Simulation summary

Experiment gives Co (Fm-3m) a bulk modulus of 182 GPa (300 K). optB88-vdW predicts that Co in Fm-3m has a bulk modulus of 217 GPa.
GGA-PBE gives YScTa₂O₈ in P2, No. 3 a calculated smallest direct gap of 4.282 eV.
GGA-PBEsol predicts that WO3 in Pm-3m (+2.4% uniaxial strain along [111]) (remark: without LO-TO splitting) has a highest Γ-point phonon frequency of 602 cm-1.
GGA-PBE gives SnSi₂O₆ in C2, No. 5 (biaxial ε∥ = -1.2%, (010) plane) a d_max from Si to its first coordination shell of 1.652 angstrom and a strain along the (010) plane normal of 0.376 %.
PET-MAD-S 1.6 (machine-learned potential) gives ordered Sn₀.₅Ge₀.₅ in P6₃/mmc, No. 194 a formation enthalpy of 0.33 eV per atom.
r²SCAN gives Sr2AlBiO6 in Fm-3m a lattice parameter a of 7.954 angstrom, a volumetric mass density of 6.695 g/cm^3 and an average nearest-neighbor distance of 2.104 angstrom.
GGA-PBE gives LaPdRuSn₂ in I-4m2, No. 119 ([001] axis strained uniaxially by -0.8%) a N(E) within ~0.2 eV of EF of 0.775 states/eV per atom, a strain energy of 0.399 meV/atom and a σ (uniaxial, tension positive) of -0.414 GPa.
HSE06@PBE predicts that ZrOS in P213 has a calculated smallest direct gap of 4.481 eV.
MACE-MPA-0 (machine-learned potential) gives Ba₂NbSnO₆ in P4/mmm, No. 123 a lowest ω_opt(Γ) (< 0 if imaginary) of 72.46 cm-1.
DFT-LDA predicts that Sr2CaTi3O9 in Cmmm (-2% uniaxial strain along [010]) has a calculated VBM–CBM gap of 1.79 eV.
DFT-LDA gives CeYCo₄Si₄ in C2/m, No. 12 (biaxial ε∥ = -1%, (001) plane) (remark: doubtful) a N(E) within ~0.2 eV of EF of 0.857 states/eV per atom.
Stillinger-Weber (force field) gives zinc-blende HgSe in F-43m (+1.2% biaxial strain in the (001) plane) a lowest ω_opt(Γ) (< 0 if imaginary) of 213.8 cm-1.
PBE+U gives Eu₃La₄Pd₃ in P6₃mc, No. 186 a maximum atom-resolved spin moment of 6.800 μ_B.
WC predicts that Mn₂AuZn in P4/mmm, No. 123 has a calculated VBM–CBM gap of 0.00 eV.
MACE-MPA-0 (machine-learned potential) predicts that a sheet of InS has a lowest ω_opt(Γ) (< 0 if imaginary) of 48.05 cm-1.
Measurements on Y2O3 (cubic, Ia-3) find a density of 5.03 g/cm³ (X-ray density). GGA-PBE predicts that A-type yttrium(III) oxide has a volumetric mass density of 5.451 g/cm^3, an average nearest-neighbor distance of 2.280 angstrom, a lattice parameter a of 3.670 angstrom, a unit-cell parameter c of 5.898 angstrom and a mean distance d_avg of the 7 nearest atoms from the Y site of 2.385 angstrom.
SevenNet-l3i5 (machine-learned potential) predicts that YTiO₃ in R3c, No. 161 has a lowest ω_opt(Γ) (< 0 if imaginary) of 137.9 cm-1.
GGA-PBE predicts that Pt₄AgLiIn₂ in P4/mmm, No. 123 has a formation enthalpy of -0.41 eV per atom.
GGA-PBE gives Pt₂ZnCoO₄ in P2/m, No. 10 (biaxial ε∥ = -1%, (100) plane) an average volume per atom of 11.1 Å^3/atom.
SevenNet-l3i5 (machine-learned potential) predicts that PNbSb₂O₁₀ in Pm, No. 6 has an average volume per atom of 14.5 Å^3/atom.
GGA-PBE predicts that SrCo₂O₃ in Cmmm, No. 65 (biaxial ε∥ = -1.6%, (010) plane) has a calculated VBM–CBM gap of 0.00 eV.
Experiment gives HfSiO4 (phase not stated) a density of 6.97 g/cm³. GGA-PBE gives hafnium(IV) silicate in Cmmm, No. 65 a lattice parameter a of 6.371 angstrom, a unit cell dimension b of 6.563 angstrom, a unit-cell parameter c of 2.971 angstrom, a volumetric mass density of 7.232 g/cm^3 and an average nearest-neighbor distance of 1.862 angstrom.
GGA-PBEsol predicts that ordered Zr₀.₅Ti₀.₅O₂ in Cmmm, No. 65 (biaxial ε∥ = +1%, (001) plane) has a mh* (harmonic average over directions) of 2.204 m_0, a strain energy of 2.259 meV/atom and an average of the two in-plane principal stresses (tension taken as positive) of 3.457 GPa.
GGA-PBEsol gives Pt₂Ni₂SiGe₃ in Pm, No. 6 (biaxial ε∥ = +1.5%, (010) plane) a N(E) within ~0.2 eV of EF of 0.309 states/eV per atom, a strain energy of 3.485 meV/atom and an average of the two in-plane principal stresses (tension taken as positive) of 2.655 GPa.